DFT results

Hf3ZrO8 (Pmm2, #25), Nb incorporated on the Hf sublattice (Nb_Hf) (site 2 of 2), 1 of 6 replaced by LDA (remark: doubtful) → net spin moment of the cell 1 μB
Ti2Ga (P6_3/mmc, #194), In incorporated on the Ga sublattice (In_Ga), 1 of 12 replaced by r²SCAN → lattice constant a 4.523 Å, lattice constant c 5.473 Å, mean distance from the doped site to its 11 nearest neighbours 2.876 Å, change in volume per atom 1.296 %
HfTaSe4 (P2/m, #10) by LDA (remark: doubtful: it includes the strain energy of another functional's geometry) → energy of formation -1.05 eV/atom
CoNiSi4 (P4/nmm), Ga substituting for Si (next to 2 Co, 2 Ni and 6 Si), 1 in 32 by GGA-PBEsol → lattice constant a 3.778 Å, lattice constant c 10.69 Å, mean distance from the doped site to its 10 nearest neighbours 2.555 Å, change in volume per atom 0.465 %
CdHgZn2SeS3 (Pm, #6) by GGA-PBEsol → mean electron mass 0.07 m_e
VOCl (Pmmn, #59) by rev-vdW-DF2 → lattice constant a 3.324 Å, lattice constant b 3.760 Å, lattice constant c 7.771 Å; vs experiment: a = 3.3, b = 3.78, c = 7.91 Å (diffraction, on the paper's own axes)
MoVS4 (P-6m2, #187), neutral S vacancy (Vac_S) (next to 3 V), 24 atoms per supercell, pure elements as reference by r2SCAN+D3(BJ) (remark: doubtful: it includes the strain energy of another functional's geometry) → defect formation energy 2.21 eV
Ga3PAs2 (I-4m2, #119), (100)-oriented surface, 5.9 Å slab by r2SCAN+D3(BJ) → theoretical smallest direct gap 1.050 eV
ThRh2Si2 (I4/mmm, #139), Bi incorporated on the Si sublattice (Bi_Si), 1 of 10 replaced by LDA → density of states within about 0.4 eV of the Fermi level 0.598 states/eV per atom
AgCoNiAl3 (P3m1, #156), (11-20)-oriented surface, 8.4 Å slab by r²SCAN → work function 4.76 eV
rhombohedral Bi2Se3, freestanding sheet, 2-layer slab by r2SCAN+D3(BJ) → ionization energy 5.76 eV
HfIr3 (Pm-3m, #221), (111)-oriented surface, 4.5 Å slab by GGA-PBEsol → surface energy 2.68 J/m2
In2Al3P2As3 (R3m) by LDA → lowest optical phonon at the zone centre (negative if imaginary) 39.93 cm⁻¹
Li2MgSnGe2 (R3m, #160), (11-20)-oriented surface, 6.8 Å slab by GGA-PBE → density of states within about 0.2 eV of the Fermi level 0.518 states/eV per atom
layered hexagonal AlN, (0001)-oriented surface, 10.5 Å slab by HSE06@PBE → theoretical smallest direct gap 4.610 eV; vs experiment: AlN (F-43m): smallest direct gap 5.93 eV (film, spectroscopic ellipsometry)
FeOF (Pmn2_1, #31), neutral Fe vacancy (V_Fe), 24-atom host supercell by GGA-PBEsol → mean outward shift of the defect site's first shell of neighbours 0.179 Å, largest shift of a host atom 0.230 Å
HfSiSe (P4/nmm, #129), (100)-oriented surface, 7.1 Å slab by HSE (remark: doubtful: the step to a band edge, which was taken from another method's bands, may not hold here) → theoretical smallest direct gap 0.589 eV
Ba2LaNbO6 (C2/m), (010) surface, 9.1 Å film by GGA-PBE → electron affinity 2.46 eV
HfSiC2 (R3m), (11-20) surface, 9.9 Å film by GGA-PBEsol → theoretical smallest direct gap 0.944 eV
WMo3S8 (Pmm2, #25), As incorporated on the S sublattice (As_S) (site 4 of 4), 1 of 16 replaced by SCAN (remark: doubtful: it includes the strain energy of another functional's geometry) → substitution energy 2.01 eV
HfO2 (Pbca, #61), (001)-oriented surface, 15.1 Å slab by GGA-PBEsol → electron affinity 3.85 eV; vs experiment: HfO2 (phase not stated): electron affinity 2.5 eV
rock-salt AgBr (Fm-3m), neutral Br vacancy, 32-atom cell, Ag-rich by PBE+D3 → defect formation energy 0.94 eV
Nb6PbSi (Pm-3) by r²SCAN (remark: doubtful: the average over energy may be far from the value at the Fermi level itself, and can even change the other way) → density of states within about 0.4 eV of the Fermi level 0.964 states/eV per atom
HfZrO4 (I4_1/a, #88), neutral Hf self-interstitial (Hf_i), 24 atoms per supercell, pure elements as reference by LAK (remark: doubtful: it includes the strain energy of another functional's geometry) → defect formation energy 4.76 eV